Q: What does DFT-PBEsol give for La2CoNiO5 in P-1 (remark: doubtful)?
A: The volume per atom is 12.1 Å³ per atom.

As measured, GaAs (F-43m) has a volume of 22.59 Å³/atom (diffraction).
Task: estimate the PET-OMat-S (machine-learned potential) result for NaCl-type gallium(III) arsenide.
Answer: volume per atom 19.6 Å³ per atom

Task: estimate the r2SCAN+D3(BJ) result for ordered Ta0.5Nb0.5Cl3Br in C2.
Answer: volume per atom 25.7 Å³ per atom

Q: What does DFT-PBEsol give for BaSrZnP2 in Cmc21?
A: The volume per atom is 26.0 Å³ per atom.

Q: What does PET-OMat-S (machine-learned potential) give for Co3Rh5Zn4B4 in P1?
A: The volume per atom is 11.5 Å³ per atom.

Task: estimate the DFT (r2SCAN) result for Sc3InCr2O12 in Amm2.
Answer: volume per atom 11.8 Å³ per atom

Q: What does DFT (r2SCAN) give for InAl2NP2 in I-4m2?
A: The volume per atom is 17.8 Å³ per atom.

Task: estimate the DFT (r2SCAN) result for InGaS2Se in Cm.
Answer: volume per atom 25.2 Å³ per atom

Q: What does hybrid DFT (HSE06) give for ordered Cd0.75Hg0.25S0.25Se0.75 in Amm2?
A: The volume per atom is 28.3 Å³ per atom.

Q: What does PET-OMat-S (machine-learned potential) give for SrMgCu2Si2 in C2/m?
A: The volume per atom is 18.5 Å³ per atom.

Task: estimate the CHGNet 0.3.0 (machine-learned potential) result for Ti2Nb3N5 in C2/m.
Answer: volume per atom 10.5 Å³ per atom

Task: estimate the DFT-PBEsol result for CoPt2 in I4_1/amd.
Answer: volume per atom 13.7 Å³ per atom

Q: What does hybrid DFT (HSE06) give for NaCaTlSn in F-43m?
A: The volume per atom is 28.1 Å³ per atom.

Task: estimate the rVV10 result for Hf2ZrSn2S10 in Cm.
Answer: volume per atom 23.4 Å³ per atom

Q: What does MACE-MPA-0 (machine-learned potential) give for Cd2OS in Pmmn?
A: The volume per atom is 18.0 Å³ per atom.

Q: What does MACE-MPA-0 (machine-learned potential) give for YSO in Cmce?
A: The volume per atom is 17.2 Å³ per atom.

Q: What does DFT (r2SCAN) give for LaIrZn in Imma?
A: The volume per atom is 19.2 Å³ per atom.

Task: estimate the rVV10 result for AsNF2 in Cmc2_1.
Answer: volume per atom 15.2 Å³ per atom

Task: estimate the PET-OMAD-S (machine-learned potential) result for Ti3VMoC5 in Cm.
Answer: volume per atom 9.7 Å³ per atom

Q: What does DFT-PBEsol give for TiMo2SiC4 in P3m1?
A: The volume per atom is 12.1 Å³ per atom.

Task: estimate the DFT-PBEsol result for TiNbAl in P6_3/mmc.
Answer: volume per atom 16.3 Å³ per atom

In the lab, HfN (Fm-3m) shows a volume of 11.53 Å³/atom (diffraction).
Task: estimate the PET-OMat-S (machine-learned potential) result for hafnium mononitride in P6_3/mmc.
Answer: volume per atom 11.7 Å³ per atom

Q: What does hybrid DFT (HSE06) give for ordered AgIn0.5Ga0.5Te2 in I-42m?
A: The volume per atom is 32.5 Å³ per atom.

Task: estimate the SG4 result for ordered Al0.25In0.75O in Amm2.
Answer: volume per atom 16.7 Å³ per atom

Task: estimate the hybrid DFT (HSE06) result for ordered Al0.625In0.375Sb0.5As0.5 in Cm.
Answer: volume per atom 28.7 Å³ per atom

Q: What does DFT-PBEsol give for Na2ScSbSeS3 in Pm?
A: The volume per atom is 21.8 Å³ per atom.

Task: estimate the DFT (r2SCAN) result for Na5AgAs2 in C2/m.
Answer: volume per atom 23.4 Å³ per atom

Q: What does LAK give for ordered In0.1Ga0.1Al0.8As0.8Sb0.2 in Pm?
A: The volume per atom is 25.6 Å³ per atom.

Q: What does PET-OMAD-S (machine-learned potential) give for Ir4Sb4Se3S in R3?
A: The volume per atom is 19.3 Å³ per atom.

Q: What does DFT-PBEsol give for Sr2HfBiO6 in C2/m?
A: The volume per atom is 14.5 Å³ per atom.

Task: estimate the DFT-PBEsol result for HfTi2SiO8 in Cmmm.
Answer: volume per atom 10.2 Å³ per atom

Task: estimate the PET-OMat-S (machine-learned potential) result for Fe5SbAs3 in Imm2.
Answer: volume per atom 14.6 Å³ per atom